| Crystal | Space group | Case | Method | Result | measured |
|---|---|---|---|---|---|
| Ge1 Nb1 Si1 Zr1 | Pmm2, orthorhombic | - | PET-OMAD-S (machine-learned potential) | Hill shear modulus 43.36 GPa; E_Hill 117.1 GPa; ν_VRH 0.351; longitudinal wave speed cL in a polycrystal 5.234 km s⁻¹; speed of sound (shear waves, polycrystal) 2.510 km s⁻¹; θD from elastic constants 325.6 K | - |
| Al2 C3 Ta5 | R3̄m, rhombohedral | - | PET-OMat-S (machine-learned potential) | Hill shear modulus 124.6 GPa; E_Hill 310.7 GPa; C11 354.8 GPa; C12 111.8 GPa; C13 145.0 GPa; C33 329.4 GPa | - |
| Co1 Ni6 Pd1 | P4/mmm, tetragonal | - | MACE-MPA-0 (machine-learned potential) | Hill shear modulus 95.12 GPa; E_Hill 247.4 GPa; C11 289.4 GPa; C12 164.3 GPa; C13 166.9 GPa; C33 287.4 GPa | - |
| magnesium metatitanate (MgTiO₃) | R3̄, rhombohedral | with the lattice vectors of MgSiO₃ | GGA-PBEsol | Hill shear modulus 104.0 GPa; E_Hill 280.8 GPa; C11 471.7 GPa; C12 298.7 GPa; C13 222.6 GPa | - |
| Ag2 Cu7 Ni3 | P4̄m2, tetragonal | - | PET-OMat-S (machine-learned potential) | Hill shear modulus 47.21 GPa; E_Hill 127.8 GPa; C11 176.4 GPa; C12 131.3 GPa; C13 129.1 GPa; C33 178.3 GPa | - |
| Bi1 N1 Zr3 | Cmcm, orthorhombic | - | PET-OMat-S (machine-learned potential) | Hill shear modulus 43.00 GPa; E_Hill 114.0 GPa; ν_VRH 0.325; longitudinal wave speed cL in a polycrystal 4.414 km s⁻¹; speed of sound (shear waves, polycrystal) 2.246 km s⁻¹; θD from elastic constants 279.1 K | - |
| Ag6 Au1 Co5 | P3m1, trigonal | - | EAM (force field) | Hill shear modulus 45.39 GPa; E_Hill 123.1 GPa; C11 214.7 GPa; C12 125.1 GPa; C13 96.40 GPa; C33 217.3 GPa | - |
| O6 Sr2 Ti1 Zr1 | Amm2, orthorhombic | - | MACE-MPA-0 (machine-learned potential) | Hill shear modulus 46.58 GPa; E_Hill 124.1 GPa; ν_VRH 0.332; longitudinal wave speed cL in a polycrystal 6.124 km s⁻¹; speed of sound (shear waves, polycrystal) 3.073 km s⁻¹; θD from elastic constants 427.7 K | - |
| WC-type niobium mononitride | - | - | MACE-MPA-0 (machine-learned potential) | Hill shear modulus 177.5 GPa; E_Hill 465.0 GPa; C11 658.6 GPa; C12 277.7 GPa; C13 252.7 GPa; C33 798.4 GPa | NbN (hexagonal epsilon, P63/mmc): Young's modulus 510 GPa (ceramic, 300 K, ultrasonic measurements); NbN (phase not stated): shear modulus 156 GPa (isotropic average) |
| Cu2 In1 O4 Sc1 | P2/m, monoclinic | - | SevenNet-0 (machine-learned potential) | Hill shear modulus 31.95 GPa; E_Hill 88.58 GPa; ν_VRH 0.386; longitudinal wave speed cL in a polycrystal 5.691 km s⁻¹; speed of sound (shear waves, polycrystal) 2.450 km s⁻¹; θD from elastic constants 344.6 K | - |
| C1 N4 Zr5 | I4/m, tetragonal | - | MACE-MPA-0 (machine-learned potential) | Hill shear modulus 149.6 GPa; E_Hill 372.7 GPa; C11 463.0 GPa; C12 136.6 GPa; C13 123.4 GPa; C33 503.0 GPa | - |
| Ge2 Pb1 Sn1 | P4̄m2, tetragonal | - | PET-OMat-S (machine-learned potential) | Hill shear modulus 22.76 GPa; E_Hill 57.58 GPa; C11 76.69 GPa; C12 15.95 GPa; C13 30.43 GPa; C33 60.28 GPa | - |